Simulation summary

Formula & Space group & System & Theory & Remark & Result & experiment \\
\hline
AlInP₂ & P3m1, #156 & - & PBE & - & mh* (harmonic average over directions) 0.291 m₀ & - \\
Zn₄SSe₂Te & P3m1, #156 & +2.4% equibiaxial strain in (0001), other strain components zero & r²SCAN & - & calculated band-gap energy 0.84 eV & - \\
Mg₄As₂Se & P4/mmm, #123 & - & PBEsol & - & electronic DOS in a window of about ±0.2 eV centered on the Fermi energy 0.415 states/eV per atom & - \\
TiBaSi₃O₉ & P-6c2, #188 & +0.5% biaxial strain parallel to (10-10) & PBEsol & - & calculated band-gap energy 3.26 eV & - \\
SiSSe & P3m1, #156 & keeping the GeSSe lattice & PET-OMat-S+D3(BJ) (machine-learned potential) & - & elastic stiffness constant C44 4.52 GPa & - \\
LiLaIn6 & P4/mmm & +3% uniaxial strain along [110] & PBE+SOC & - & electronic DOS in a window of about ±0.2 eV centered on the Fermi energy 0.480 states/eV per atom & - \\
Heusler MnCo₂Si & Fm-3m, #225 & - & PET-OMat-S (machine-learned potential) & - & atomic volume 11.2 Å³/atom & volume = 11.09 Å³/atom (diffraction) \\
BAl₃N₄ & Cm, #8 & - & PBEsol & - & electron effective mass m* 0.51 m₀ & - \\
Al₂InScN₄ & P3m1, #156 & - & GW (G₀W₀@PBE) & - & calculated lowest direct band-gap energy E_dir 2.536 eV & - \\
HfZrSr₂O₆ & P4/mmm, #123 & at 4 GPa & r²SCAN & - & atomic volume 13.8 Å³/atom & - \\
cubic strontium zirconate & Pm-3m, #221 & at 2.5 GPa & GW (G₀W₀@PBE) & - & calculated band-gap energy 4.93 eV & - \\
ZnO & P42/mnm & -1.5% uniaxial strain along [100] & HSE06@PBE & - & calculated lowest direct band-gap energy E_dir 2.606 eV & unstrained ZnO (hexagonal, P63mc): band gap = 3.3 eV \\
Ge₅C₃ & P-43m, #215 & -2% uniaxial strain parallel to [001] & GFN1-xTB (tight binding) & - & lowest zone-center optical phonon frequency (negative if imaginary) 112.2 cm-1 & - \\
zinc-blende ZnS & F-43m & - & GW (G₀W₀@PBEsol) & - & calculated lowest direct band-gap energy E_dir 3.326 eV & band gap = 3.6 eV (sphalerite, at Γ) \\
Mo₄SSe₇ & Cm, #8 & +1.6% [010] uniaxial strain, lateral dimensions fixed & GFN1-xTB (tight binding) & doubtful: it relaxed to a cell whose proportions differ from the given one's by over 8% & electron effective mass m* 0.98 m₀ & - \\
ZrGeO₄ (zirconium germanate) & P-4m2, #115 & - & GW (G₀W₀@PBE) & - & calculated lowest direct band-gap energy E_dir 2.052 eV & - \\
VTiHfN₃ & P3m1, #156 & -0.8% biaxial strain parallel to (10-10) & AM05 & - & electronic DOS in a window of about ±0.2 eV centered on the Fermi energy 0.472 states/eV per atom; strain-induced change in total energy 2.268 meV per atom; direction-averaged in-plane stress σip (positive for tension) -4.631 GPa & - \\
TiGeO₄ & F-43m, #216 & at 6 GPa & BLYP & - & atomic volume 22.5 Å³/atom & - \\
BiBr (bismuth monobromide) & C2/m, #12 & - & rVV10 & - & lowest zone-center optical phonon frequency (negative if imaginary) 24.06 cm-1 & - \\
Mo₂GeSi₃ & Aem2, #39 & - & PET-OMAD-S (machine-learned potential) & - & Hill shear modulus 150.5 GPa; VRH-averaged elastic modulus E 358.8 GPa; νH 0.192; longitudinal sound velocity vl (polycrystalline) 7.474 km s⁻¹; S-wave velocity of the polycrystalline material 4.613 km s⁻¹; ΘD (elastic) 633.9 K & - \\
cubic CsSnBr3 & Pm-3m & - & GLLB-SC & - & electron effective mass m* 0.19 m₀ & - \\
Ti₃Hf₃C₄ & P3m1, #156 & at 4 GPa & WC & - & atomic volume 13.3 Å³/atom & - \\
NbVO₄ & P-4m2, #115 & - & PBE & doubtful & electronic DOS in a window of about ±0.2 eV centered on the Fermi energy 0.236 states/eV per atom; spin polarization ratio near the Fermi energy 82.18 % & - \\
VTa₅C₆ & Pmmm, #47 & - & PBE & - & formation energy per atom -0.61 eV atom⁻¹ & - \\